{"formula": "barium calcium tungstate", "sg": "I4/m", "xc": "r2SCANh", "computed bandgap energy [eV]": 4.1, "experiment": "band gap 3.6 eV (powder, diffuse reflectance)"}
{"formula": "In6P4SbAs", "sg": "Cm", "xc": "HSEsol", "computed bandgap energy [eV]": 0.6}
{"formula": "ReSTe(0 0 1) surface", "sg": "F-43m", "case": "10.2 Å slab", "xc": "HSE03", "computed bandgap energy [eV]": 0.0}
{"formula": "antimony triselenide", "sg": "Pnma", "case": "atomically thin sheet, 2 monolayers", "xc": "r2SCAN+D4", "computed bandgap energy [eV]": 0.9, "experiment": "bulk Sb2Se3 (orthorhombic, Pnma): band gap 1.2 eV"}
{"formula": "Y2TaSbO8", "sg": "P2", "xc": "HSE06@PBE", "computed bandgap energy [eV]": 5.1}
{"formula": "ordered Mg0.5Zn0.5O(11-20) surface", "sg": "P3m1", "case": "9.8 Å slab", "xc": "HSE06@PBE", "computed bandgap energy [eV]": 3.9, "experiment": "Mg0.5Zn0.5O (alloy, P63mc): band gap 4.5 eV (film)"}
{"formula": "Ti2NbAl3", "sg": "P-3m1", "case": "(10-10) surface, 15.6 Å film", "xc": "GGA-PBEsol", "computed bandgap energy [eV]": 0.0}
{"formula": "Föppl-structure lithium peroxide", "xc": "GW (G0W0 from PBE)", "computed bandgap energy [eV]": 5.1, "experiment": "optical gap 3.0 eV (powder, 295 K, UV/Vis diffuse reflectance)"}